{"formula": "Cd4SeTeS2", "sg": "Amm2", "case": "+1.6% biaxial strain in the (100) plane, other dimensions held", "xc": "PBEsol+D3(BJ)", "remark": "doubtful: the gap is so narrow that the bands may be crossed or inverted", "calculated direct band gap [eV]": 0.108}
{"formula": "Co4NiCu3", "sg": "R-3m", "case": "at a pressure of 7.5 GPa", "xc": "MS1", "net spin moment [μB/atom]": 0.91}
{"formula": "Sr4Sb2O", "sg": "I4mm", "xc": "DFT (r2SCAN)", "formation energy from the elements [eV per atom]": -1.83}
{"formula": "KGeP", "sg": "P63mc", "xc": "evGW0@r2SCAN", "calculated direct band gap [eV]": 1.913}
{"formula": "YCuO3", "sg": "Pm-3m", "xc": "WC", "average volume per atom [Å³ per atom]": 10.5}
{"formula": "MgTiBr6", "sg": "R-3", "xc": "WC", "single-crystal elastic constant C13 [GPa]": 19.59, "single-crystal elastic constant C33 [GPa]": 62.51, "single-crystal elastic constant C44 [GPa]": 20.87, "Poisson's ratio (Voigt–Reuss–Hill average)": 0.240, "vL (polycrystal) [km/s]": 3.540, "polycrystalline transverse sound velocity [km/s]": 2.070}
{"formula": "LaHfNO2", "sg": "Pmma", "xc": "hybrid DFT (HSE06)", "calculated Eg [eV]": 2.28, "measured": "LaHfNO2 (Pnma): band gap = 3.35 eV"}
{"formula": "NbRu4Mo", "sg": "C2/m", "xc": "DFT (r2SCAN)", "mass per unit volume [g/cm3]": 11.08, "mean distance to the closest neighbouring atom [Å]": 2.594, "cell length a [Å]": 9.280, "unit-cell edge length b [Å]": 4.351, "lattice constant c [Å]": 5.407, "β angle of the conventional unit cell [°]": 125.5}
{"formula": "FeGaO4", "sg": "I41md", "case": "biaxially strained by +1.6% in the (001) plane", "xc": "DFT-PBEsol", "average volume per atom [Å³ per atom]": 9.7}
{"formula": "hexagonal strontium nickelate", "case": "biaxially strained by +0.8% in the (11-20) plane", "xc": "DD-RSH-CAM", "calculated direct band gap [eV]": 4.328}
{"formula": "LaLiCu2Ni2", "sg": "P-3m1", "xc": "hybrid DFT (HSE06)", "DOS near EF (about ±0.2 eV) [states/eV per atom]": 0.342}
{"formula": "Zr2MnIr2CuAl2", "sg": "Fmm2", "xc": "PET-OMat-S (machine-learned potential)", "polycrystalline transverse sound velocity [km/s]": 2.542, "Debye characteristic temperature from elastic data [K]": 341.1}